Calculated properties

With DFT-LDA, we obtain for HfMo3S6Te2 (space group P3m1, #156) (remark: doubtful: it includes the strain energy of another functional's geometry) a heat of formation of -0.93 eV per atom.

Calculations on AlBAs2 (space group P-4m2, #115) ((001)-plane biaxial strain: -0.5%) with GGA-PBEsol yield an E_strain of 0.498 meV atom⁻¹ and a mean in-plane normal stress in the tension-positive convention of -0.875 GPa.

With r²SCAN, we obtain for Au3In (space group Pmm2, #25) (fixed Au3Ag cell) an electron-phonon resistivity at 300 K of 9.3 uOhm cm.

With optPBE-vdW, we obtain for GaGeSb (space group R-3m, #166) a volume per atom of 28.4 Å3/atom.

With r2SCAN+rVV10, we obtain for K4SnGeSe2Te2 (space group Pm) a reciprocal of the direction-averaged inverse hole effective mass of 0.409 m0 and a mixing enthalpy with respect to P21/m K2SnSeTe and P21/m K2GeSeTe of -1.566 meV atom⁻¹.

With r²SCAN, we obtain for SrMgSb (space group I4/mmm, #139) (under 2 GPa) a unit-cell edge length a of 4.544 Å, a cell parameter along the c axis of 16.51 Å, a mass density of 4.552 g/cc, an average nearest-neighbor distance ⟨d_NN⟩ of 3.146 Å, a shortest bond length from Sb to its first coordination sphere of 3.074 Å and a maximum first-shell Sb–neighbour separation r_max of 3.404 Å.

Calculations on Fr2CdH4 (space group I4/mmm, #139) (+3.6% shear, axes [001] and [110]) with GGA-PBEsol (remark: doubtful: two programs disagree under PBEsol) yield a lowest optical phonon frequency at Γ (imaginary shown as negative) of -59.13 cm^-1.

Calculations on Sn3Pb3Si2 (space group P3m1, #156) ((0001)-plane biaxial strain: +1%) with SCAN yield a density of states within about 0.2 eV of the Fermi energy of 0.188 states/eV per atom.

With GGA-PBEsol, we obtain for ordered Sn0.5Ge0.5Se0.5Te0.5 (space group P4mm, #99) (under 3 GPa) (remark: without LO-TO splitting) a highest Γ-point phonon frequency of 157 cm^-1.

With GGA-PBEsol, we obtain for ordered In0.5Ga0.5S (space group C2/c, #15) a heat of formation of -0.56 eV per atom.

Calculations on PbCdSe2 (space group R3m, #160) with vdW-DF2 yield a volume per atom of 37.3 Å3/atom.

Calculations on Ta2V3Mn (space group R-3m) with HSEsol yield a density of states within about 0.2 eV of the Fermi energy of 0.276 states/eV per atom.

With DFT-LDA, we obtain for Tl2LiAgThO4 (space group Cm, #8) a computed band gap of 2.16 eV.

Calculations on HfAu3S4 (space group P-43m, #215) with GGA-PBEsol yield a bulk modulus B_0 of 31 GPa.

Calculations on MnPtNi2 (space group P4/mmm, #123) with SCAN (remark: doubtful: it includes the strain energy of another functional's geometry) yield a heat of formation of -0.43 eV per atom.

Calculations on Na3H2At (space group I4/mmm) (+2% biaxial strain in the (001) plane) with r2SCAN+rVV10 yield a computed minimum vertical band gap of 4.003 eV.

With HSE, we obtain for CdRh2Sn (space group Fm-3m, #225) a computed band gap of 0.00 eV.

With PET-OMAD-S (machine-learned potential), we obtain for Hg4BeSeTe4 (space group R3m) an elastic modulus C44 of 11.97 GPa, a Poisson's ratio (Voigt–Reuss–Hill average) of 0.365, a longitudinal acoustic velocity (polycrystalline average) of 2.872 km s⁻¹, a polycrystalline transverse sound velocity of 1.325 km s⁻¹ and a Debye characteristic temperature from elastic data of 141.7 K.

With GGA-PBEsol, we obtain for alpha-ZnP2 (space group P43212) (-2.25% uniaxial strain along [001]) a computed band gap of 1.22 eV. Experiment gives unstrained ZnP2 (P43212) a band gap of 2.1 eV (single crystal, indirect gap).

With r²SCAN, we obtain for ordered Ta1.5Nb0.5Au3 (space group Amm2, #38) a density of states within about 0.4 eV of the Fermi energy of 0.626 states/eV per atom, a highest Gamma-point phonon wavenumber of the calculated cell of 191.9 cm^-1 and a mixing enthalpy with respect to I4/mmm Nb2Au3 and I4/mmm Ta2Au3 of -1.093 meV atom⁻¹.

Calculations on TiTaMg2 (space group P4/mmm, #123) with PBEsol+SOC yield a density of states within about 0.2 eV of the Fermi energy of 1.054 states/eV per atom, a largest atomic spin magnetic moment of 0.726 μ_B and a magnitude of the largest atomic orbital magnetic moment of 0.012 μ_B.

Calculations on MgNb2B6 (space group P6/mmm, #191) with r²SCAN yield a volume per atom of 9.2 Å3/atom.

With optB88-vdW, we obtain for CuBC4N4 (space group P-43m) (-3% uniaxial strain along [001]) a volume per atom of 15.9 Å3/atom.

With GGA-PBEsol, we obtain for ScZr3N (space group Pm-3m) a heat of formation of -0.79 eV per atom.

Calculations on V5Pd (space group Cmmm, #65) (under 1.5 GPa) with GGA-PBEsol yield a computed band gap of 0.00 eV.

Calculations on Li3CoO4 (space group Cmmm) with r²SCAN (remark: not the ground state; without LO-TO splitting) yield a highest Γ-point phonon frequency of 671 cm^-1.

With GGA-PBEsol, we obtain for Sc6SiGeC2 (space group Fm-3m) a density of states within about 0.4 eV of the Fermi energy of 0.432 states/eV per atom, a G_Hill of 91.66 GPa, an E_VRH of 216.9 GPa, a highest Gamma-point phonon wavenumber of the calculated cell of 581.2 cm^-1, a mixing enthalpy with respect to Pm-3m Sc3SiC and Pm-3m Sc3GeC of 0.031 meV atom⁻¹ and a Poisson's ratio (Voigt–Reuss–Hill average) of 0.183.

With r²SCAN, we obtain for TaRhNiLi (space group I-4m2, #119) (fixed TaRhNiCu cell) an average nearest-neighbor distance ⟨d_NN⟩ of 2.638 Å and a ⟨d_NN⟩ (Li site, 12-fold coordination) of 2.657 Å.

With HSE, we obtain for BeZn2S3 (space group R3m) a computed band gap of 4.10 eV.

Calculations on SnCoGe (space group F-43m, #216) with SOGGA (remark: without LO-TO splitting) yield a highest Γ-point phonon frequency of 212 cm^-1.

Calculations on Pt2IrGe (space group Fmmm, #69) with GGA-PBEsol yield a lowest optical phonon frequency at Γ (imaginary shown as negative) of 42.24 cm^-1, an electron-phonon mass enhancement parameter λ of 0.408 and an electronic mean free path at T = 300 K of 3.250 nm.

With r²SCAN, we obtain for Ba2Ca2Sb2O (space group I4/mmm, #139) a heat of formation of -1.90 eV per atom.